{"formula": "MoTiSe₄", "sg": "P6̄m2", "case": "neutral vacancy on the titanium sublattice (V_Ti), 24-atom host supercell", "xc": "PBE+D3(BJ)", "mean radial shift ⟨Δr⟩ of the defect's first neighbours (negative if inward) [Å]": -0.013, "maximum host-atom displacement Δr_max [Å]": 0.054}
{"formula": "TaLaSr₂As₄ (100)", "sg": "C2/m", "case": "film thickness 14.3 Å", "xc": "revPBE", "vacuum work function [eV]": 1.6}
{"formula": "HZO (HfZrO₄)", "sg": "I4₁/a", "xc": "DFT (PBEsol)", "lattice parameter along the a axis [Å]": 5.056, "cell parameter along the c axis [Å]": 10.32}
{"formula": "tungsten sulfoselenide (WSeS)", "sg": "C2/m", "xc": "PBE+D3(BJ)", "mean atomic volume [Å^3/atom]": 19}
{"formula": "Al₃PAs₂ (112̄0)", "sg": "P3m1", "case": "film thickness 6.0 Å", "xc": "PBE+D3", "remark": "doubtful: it includes the strain energy of another functional's geometry", "specific surface energy [J/m²]": 1.0}
{"formula": "tantalum diarsenide (TaAs₂)", "sg": "C2/m", "case": "neutral vacancy on the arsenic sublattice (V_As) (5-fold site), biaxially strained by -0.8% in the (010) plane, cell of 36 atoms", "xc": "WC", "theoretical HOMO-LUMO gap [eV]": 0.000}
{"formula": "tetragonal rutile vanadium dioxide", "xc": "DFT (PBE)", "enthalpy of formation [eV per atom]": -2.4, "observed": "formation enthalpy -713 kJ/mol (tetragonal)"}
{"formula": "Pt₄GeSi₃", "sg": "P2₁/m", "xc": "DFT (PBEsol)", "N(E) within ~0.4 eV of EF [states/eV per atom]": 0.258}
{"formula": "lead chloride (PbCl₂)", "case": "two-dimensional crystal", "xc": "DFT (r2SCAN)", "electron affinity (EA) [eV]": 4.1}
{"formula": "thallium gallium telluride (TlGaTe₂)", "sg": "I4/mcm", "xc": "DFT (PBEsol)", "remark": "doubtful: the gap is so narrow that the bands may be crossed or inverted", "theoretical E_gap [eV]": 0.1, "observed": "band gap 0.84 eV (thermal gap from electrical transport)"}
{"formula": "ZrSSe", "sg": "P3m1", "case": "two-dimensional crystal, number of layers: 3", "xc": "PBE+D3(BJ)", "average nearest-neighbor distance [Å]": 2.600, "distance between the outermost atomic planes [Å]": 14.86, "average spacing between adjacent layers [Å]": 5.901}
{"formula": "Sr2NiMoO6", "sg": "I4/m", "case": "(100) surface, 8.4 Å film", "xc": "DFT (PBE)", "remark": "not the ground state", "highest spin magnetic moment among all atomic sites [μ_B]": 1.118}
{"formula": "PtZrTa₂Se₈", "sg": "C2", "xc": "PBE+D3(BJ)", "N(E) within ~0.4 eV of EF [states/eV per atom]": 0.514}
{"formula": "GaInSe₂", "sg": "R3m", "case": "substitutional zinc impurity at the gallium site (Zn_Ga), 1/7 substitution", "xc": "PBE+D4", "theoretical HOMO-LUMO gap [eV]": 0.000}
{"formula": "BiSb₃Se₃Te₃", "sg": "Cm", "case": "neutral bismuth-on-selenium antisite defect (Bi_Se) (next to 3 Bi and 3 Sb), 30-atom host supercell", "xc": "PBE+D3(BJ)", "theoretical HOMO-LUMO gap [eV]": 0.000}
{"formula": "CdI2-type hafnium disulfide", "case": "two-dimensional crystal, number of layers: 2", "xc": "optB88-vdW", "VBM depth below vacuum [eV]": 6.6}
{"formula": "zinc telluride (ZnTe)", "case": "(101̄0)-oriented slab, ≈11-Å-thick layer", "xc": "DFT (PBEsol)", "VBM depth below vacuum [eV]": 5.1}
{"formula": "VMoN2", "sg": "P63/mmc", "case": "(11-20) surface, 4.2 Å film", "xc": "DFT (r2SCAN)", "N(E) within ~0.2 eV of EF [states/eV per atom]": 0.733}
{"formula": "Ga₃AlN₄", "sg": "Cm", "xc": "HSEsol", "theoretical smallest direct gap [eV]": 3.727, "observed": "Ga3AlN4 (alloy, P63mc): band gap 3.95 eV (film, 106 nm, 300 K, spectroscopic ellipsometry)"}
{"formula": "Cd₃MgO₄", "sg": "P4̄3m", "xc": "DFT (PBEsol)", "lattice parameter along the a axis [Å]": 4.937}
{"formula": "Cd₃Pd", "sg": "Pm3̄m", "case": "substitutional iron impurity at the palladium site (Fe_Pd), 1/8 substitution", "xc": "DFT (PBEsol)", "remark": "doubtful", "net μ_spin per cell [μ_B]": 2.33}
{"formula": "HfAlN₂F", "sg": "P6̄m2", "xc": "PET-MAD-S 1.6 (machine-learned potential)", "enthalpy of formation [eV per atom]": -1.8}
{"formula": "SnSeS (110)", "sg": "Imma", "case": "film thickness 5.3 Å", "xc": "DFT (r2SCAN)", "average nearest-neighbor distance [Å]": 2.521, "separation of the film's two opposite outermost atomic planes [Å]": 3.252, "closest atom–atom distance [Å]": 2.466}
{"formula": "Al₄WTi", "sg": "Fdd2", "xc": "revTPSS", "N(E) within ~0.4 eV of EF [states/eV per atom]": 0.588}
{"formula": "ScAlTa2O8", "sg": "Imm2", "case": "W substituting for Ta (site 2 of 2), 1 in 6", "xc": "DFT (PBEsol)", "lattice parameter along the a axis [Å]": 6.583, "cell parameter along the b axis [Å]": 6.592, "cell parameter along the c axis [Å]": 6.109, "mean dopant-site bond length (CN = 6) [Å]": 1.981, "per-atom volume change ΔV/V0 [%]": -0.426}
{"formula": "VTa₅C₆ (100)", "sg": "C2/m", "case": "film thickness 13.2 Å", "xc": "DFT (PBEsol)", "remark": "doubtful: it includes the strain energy of another functional's geometry", "specific surface energy [J/m²]": 1.5}
{"formula": "InGaBi2", "sg": "P-4m2", "case": "(001) surface, 9.5 Å film", "xc": "DFT (LDA)", "remark": "doubtful: the k-mesh, or the interpolation on it, may be too coarse", "N(E) within ~0.2 eV of EF [states/eV per atom]": 0.318}
{"formula": "CSi₂ (010)", "sg": "C2/m", "case": "film thickness 8.1 Å", "xc": "DFT (PBE)", "average nearest-neighbor distance [Å]": 1.759, "separation of the film's two opposite outermost atomic planes [Å]": 6.544, "closest atom–atom distance [Å]": 1.406}
{"formula": "YScO₃", "sg": "C2/m", "case": "neutral vacancy on the yttrium sublattice (V_Y), 30-atom host supercell", "xc": "DFT (PBEsol)", "mean radial shift ⟨Δr⟩ of the defect's first neighbours (negative if inward) [Å]": 0.159, "maximum host-atom displacement Δr_max [Å]": 0.518}
{"formula": "FeLiP", "sg": "P4/nmm", "case": "neutral vacancy on the lithium sublattice (V_Li), 24-atom host supercell", "xc": "DFT (r2SCAN)", "N(E) within ~0.4 eV of EF [states/eV per atom]": 0.664}
{"formula": "CaN2", "sg": "I4/mmm", "case": "B substituting for N, 1 in 16", "xc": "DFT (LDA)", "remark": "doubtful: it includes the strain energy of another functional's geometry", "energy of substitution [eV]": 0.6}
{"formula": "MoWCSi", "sg": "Pmm2", "case": "+0.5% biaxial strain in the (100) plane, indexed on the ordered cell", "xc": "DFT (LDA)", "N(E) within ~0.4 eV of EF [states/eV per atom]": 0.495}